Calculated properties

We ran TM on LaCuGe (space group P63/mmc) (remark: doubtful: it includes the strain energy of another functional's geometry) and found that its energy of formation is -0.69 eV/atom. We ran LAK on La2PbHfO6 (space group R3) and found that its energy of formation is -3.34 eV/atom. When Hg6S2SeTe3 (space group Pmmm) is calculated with DFT (PBEsol), the energy of formation is -0.03 eV/atom. We ran MS2 on Zr4FeNiBi2 (space group Pm) (remark: doubtful: it includes the strain energy of another functional's geometry) and found that its energy of formation is -0.35 eV/atom. When TaMoCN (space group P3m1) is calculated with DFT (r2SCAN), the energy of formation is -0.53 eV/atom. We ran PET-OMat-S (machine-learned potential) on Hf3Zr3PtCu (space group R3) and found that its energy of formation is -0.25 eV/atom. We ran r²SCAN+SOC on Ti3Au3Zn3Al2Ga (space group P-1) (P-1 ordering, 44% unlike pairs) (remark: doubtful: it includes the strain energy of another functional's geometry) and found that its energy of formation is -0.42 eV/atom. We ran MACE-MPA-0 (machine-learned potential) on La2RhCd4Ge2 (space group I4/mmm) and found that its energy of formation is -0.42 eV/atom. We ran DFT (PBEsol) on Rb2FeO4 (space group Cmcm) and found that its energy of formation is -1.45 eV/atom. When Mg4Zr4NiPd7 (space group Cm) is calculated with optPBE-vdW (remark: doubtful: it includes the strain energy of another functional's geometry), the energy of formation is -0.62 eV/atom. When HfZr2Ni4As4 (space group Pm) is calculated with DFT (r2SCAN), the energy of formation is -0.85 eV/atom. We ran PET-OMat-S (machine-learned potential) on VZn5Ag2 (space group I4/mmm) and found that its energy of formation is -0.02 eV/atom. When Pb2MgSSe2 (space group I4mm) is calculated with DFT (r2SCAN), the energy of formation is -0.89 eV/atom. When Ba3Sr3Zn2CdGe3 (space group Imm2) is calculated with PET-OMAD-S (machine-learned potential), the energy of formation is -0.38 eV/atom. We ran vdW-DF-cx on BaLa4Y4 (space group I4/mmm) and found that its energy of formation is 0.07 eV/atom. We ran DFT (r2SCAN) on Y2RePt3Si4 (space group P-4m2) and found that its energy of formation is -1.05 eV/atom. When V3SnC (space group Cmcm) is calculated with DFT (PBEsol), the energy of formation is -0.36 eV/atom. When SrCaWO5 (space group P1) is calculated with DFT (r2SCAN), the energy of formation is -2.91 eV/atom. We ran RPA@r²SCAN on LiZrIrSn (space group F-43m) (remark: doubtful: it includes the strain energy of another functional's geometry) and found that its energy of formation is -0.84 eV/atom. We ran DFT (PBEsol) on TiGa4 (space group Im-3m) and found that its energy of formation is 0.01 eV/atom. We ran AM05 on HfWO4 (space group P4/nmm) (remark: doubtful: it includes the strain energy of another functional's geometry) and found that its energy of formation is -2.45 eV/atom. When NaHF2 (space group R-3m) is calculated with SevenNet-0 (machine-learned potential), the energy of formation is -2.25 eV/atom. Experimentally, it has a formation enthalpy of -920.5 kJ/mol (298.15 K, evaluated thermochemical table). We ran DFT (PBEsol) on KNbO3 (space group Amm2) and found that its energy of formation is -2.61 eV/atom. In experiments on it, the formation enthalpy is -1336 kJ/mol (orthorhombic perovskite, powder, 298 K, oxide melt solution calorimetry with thermochemical cycle). We ran DFT (r2SCAN) on HfPd2 (space group I4/mmm) and found that its energy of formation is -0.84 eV/atom. We ran DFT (r2SCAN) on Ta2Co3NiSi4 (space group C222) and found that its energy of formation is -0.44 eV/atom. We ran MACE-MPA-0 (machine-learned potential) on Ni2In3 (space group P-3m1) and found that its energy of formation is -0.17 eV/atom. In the lab, it shows a formation enthalpy of -104 kJ/mol, or -0.215 eV per atom (at 298 K). We ran MS1 on Ca4MgTe4S (space group Immm) (remark: doubtful: it includes the strain energy of another functional's geometry) and found that its energy of formation is -1.63 eV/atom. When PbAgAsS4 (space group I-4) is calculated with WC (remark: doubtful: it includes the strain energy of another functional's geometry), the energy of formation is -0.09 eV/atom. When W2CoNiAl4 (space group P4/mmm) is calculated with DFT (r2SCAN), the energy of formation is -0.27 eV/atom. When Ca3Ag3BiP2 (space group P-6) is calculated with DFT (PBEsol), the energy of formation is -0.69 eV/atom. When Lu6Ga2N (space group Fm-3m) is calculated with MACE-MPA-0 (machine-learned potential), the energy of formation is -0.67 eV/atom. When Al5GaAs5Se (space group P1) is calculated with DFT (PBEsol), the energy of formation is -0.28 eV/atom.